- HfO2 (P42/nmc): GW (G₀W₀@LDA) theoretical smallest direct gap 6.650 eV [experiment: HfO2 (monoclinic, P21/c): smallest direct gap = 5.61 eV (powder, 300 K, diffuse reflectance)]
- orthorhombic Cu4In3Sn (Pmm2, No. 25), ε_[100] = -2%, uniaxial: GGA-PBE electronic density of states near the Fermi level (within about 0.2 eV) 0.322 states/eV per atom, E(ε) − E(0) 1.345 meV per atom, uniaxial tensile stress (negative in compression) -1.033 GPa
- rhombohedral HfTa2NbC4 (R3m, No. 160): r2SCAN+rVV10 (remark: doubtful: it includes the strain energy of another functional's geometry) formation enthalpy -0.84 eV atom⁻¹
- monoclinic GeSiO4 (C2, No. 5): SevenNet-l3i5 (machine-learned potential) average volume per atom 16.4 A^3/atom
- GeBi2Te4, sheet, +0.8% biaxial strain in its plane: GGA-PBEsol E(ε) − E(0) 0.953 meV per atom, mean normal membrane stress (tension positive) 0.832 N/m
- ZrReSe4, 2D sheet: MS2 theoretical energy band gap 0.00 eV
- tetragonal TiZrC2 (P4/mmm, No. 123): PET-OMAD-S (machine-learned potential) formation enthalpy -0.83 eV atom⁻¹
- InTe, sheet, +1% biaxial strain in its plane: GGA-PBEsol m_h* (harmonic average over directions) 3.161 m_0, E(ε) − E(0) 0.930 meV per atom, mean normal membrane stress (tension positive) 0.567 N/m
- orthorhombic PbMgBr2I2 (Pmm2, No. 25): MACE-MPA-0+D3(BJ) (machine-learned potential) (remark: doubtful: it relaxed to a cell whose proportions differ from the given one's by over 8%) wavenumber of the lowest-lying optical phonon at the Brillouin zone centre (negative if imaginary) -30.62 cm-1
- rhombohedral La2GeBr2 (R-3m, No. 166), fixed La2GeI2 cell: LDA (VWN) theoretical smallest direct gap 0.515 eV
- delafossite AgTaN2: GGA-PBE electron effective mass 0.35 m_0
- cubic elemental manganese (Mn) (Fm-3m, No. 225): GGA-PBE (remark: doubtful) bulk modulus B_0 285 GPa [experiment: Mn (I-43m): bulk modulus = 131 GPa (powder, X-ray diffraction in a diamond anvil cell to 42 GPa)]
- tetragonal yttrium oxide chloride, (110) plane strained biaxially by +1.5%: GGA-PBE theoretical energy band gap 5.03 eV
- LaAsTe3 (P21/m): GGA-PBE average volume per atom 31.2 A^3/atom
- tetragonal Fe4NiBi2 (I4/mcm, No. 140): GGA-PBE magnetic moment 1.58 μ_B/atom
- hexagonal TaMo3S6Te2 (P-6m2, No. 187): PBE+D3(BJ) theoretical energy band gap 0.00 eV
- monoclinic Pb6OTe5 (C2/m, No. 12): HSE06@PBE theoretical smallest direct gap 0.968 eV
- perovskite barium zirconium trisulfide (Pnma, No. 62), -4.5% biaxial strain parallel to (010), zero out-of-plane strain: GGA-PBE (remark: doubtful) E(ε) − E(0) 56.35 meV per atom
- orthorhombic Pb4SSe3 (Pmm2, No. 25), relaxed from a Pmm2 structure: rev-vdW-DF2 formation enthalpy -0.59 eV atom⁻¹
- tetragonal SnSiO4 (I41md, No. 109), (001) plane strained biaxially by -2.4%: MACE-MPA-0 (machine-learned potential) E(ε) − E(0) 12.32 meV per atom, mean in-plane normal stress in the tension-positive convention -8.511 GPa
- tetragonal SbVO4 (I-4m2, No. 119): SevenNet-0 (machine-learned potential) (remark: not the ground state; without LO-TO splitting) highest Γ-point phonon frequency 652 cm-1
- GaAl2Sb3 (P3m1): GGA-PBE calculated density 4.485 g/cc, ⟨d_NN⟩ 2.695 angstrom, lattice parameter along the a axis 4.404 angstrom, lattice parameter c 10.78 angstrom, average distance from the Sb site to its 4 nearest neighbors 2.696 angstrom
- orthorhombic Cd2MnS3 (Imm2, No. 44), +2.25% strain along [010], no Poisson relaxation: GGA-PBEsol ⟨d_NN⟩ 2.443 angstrom, shortest S–X distance (X in the first shell) 2.391 angstrom, longest S bond length in the first coordination shell 2.543 angstrom
- monoclinic ZrTi3O8 (Cm, No. 8), (100) plane strained biaxially by +1.6%: GFN1-xTB (tight binding) (remark: doubtful) m_h* (harmonic average over directions) 3.635 m_0
- monoclinic SnC3O8 (C2, No. 5): PBE0@PBE theoretical smallest direct gap 5.619 eV
- Co3As4O14 (P-1): PBE+U lattice parameter along the a axis 5.024 angstrom, b-axis lattice constant 7.558 angstrom, lattice parameter c 8.256 angstrom
- willemite-II trisilicon tetranitride (I-43d, No. 220), ε_[001] = -3%, uniaxial: non-SCC DFTB (tight binding) E(ε) − E(0) 7.622 meV per atom, uniaxial tensile stress (negative in compression) -8.360 GPa
- monoclinic CsLiH4SO5 (Cm, No. 8), (001) plane strained biaxially by -3%: r2SCAN+rVV10 electron effective mass 1.10 m_0
- elpasolite dicesium sodium yttrium hexachloride: PET-MAD-S 1.6 (machine-learned potential) bulk modulus B_0 21 GPa
- cubic dipotassium hexachloropalladate (K2PdCl6) (Fm-3m, No. 225): HSE06@PBE theoretical smallest direct gap 2.418 eV
- In5AlN6 (Pmm2): GFN1-xTB (tight binding) average volume per atom 16.4 A^3/atom
- hexagonal MgZnSe2 (P63mc, No. 186), +3.6% biaxial strain parallel to (0001), zero out-of-plane strain: GGA-PBE theoretical smallest direct gap 1.205 eV